## NiTa$_{2}$O$_{6}$ (P321)
r2SCAN+U results
volume: 11.0 Å3/atom
measured: NiTa2O6 (P42/mnm): volume = 11.33 Å³/atom (diffraction)

## LaPd$_{2}$In (Pmma)
r²SCAN results
volume: 22.2 Å3/atom
measured: LaPd2In (P63/mmc): volume = 21.84 Å³/atom (293 K, diffraction)

## La$_{3}$BiN (P$\bar{1}$)
r2SCAN+rVV10 results
volume: 27.4 Å3/atom

## ScHfRhGa (P4mm)
r²SCAN results
volume: 17.8 Å3/atom